{"compound": "Cs2NiO2", "space_group": "I4/mmm", "method": "LAK", "remark": "doubtful: it includes the strain energy of another functional's geometry", "ΔE_f [eV atom⁻¹]": -1.43}
{"compound": "TiO2", "space_group": "P3121, trigonal", "system": "(0001) plane strained biaxially by +2%", "method": "PET-OMAD-S+D3(BJ) (machine-learned potential)", "mean atomic volume [A^3/atom]": 17.7, "experimental value": "unstrained TiO2 (P42/mnm): volume 10.41 Å³/atom (diffraction)"}
{"compound": "Al2B2N3P", "space_group": "Pmm2, orthorhombic", "method": "DFT (PBEsol)", "remark": "doubtful", "m_h* (harmonic average over directions) [m_e]": 0.947}
{"compound": "monoclinic Ga2O3", "system": "(100) plane strained biaxially by +1%", "method": "DFT (PBEsol)", "maximum first-shell Ga–neighbour separation r_max [angstrom]": 2.097, "ε_zz (z normal to the (100) plane) [%]": -1.240}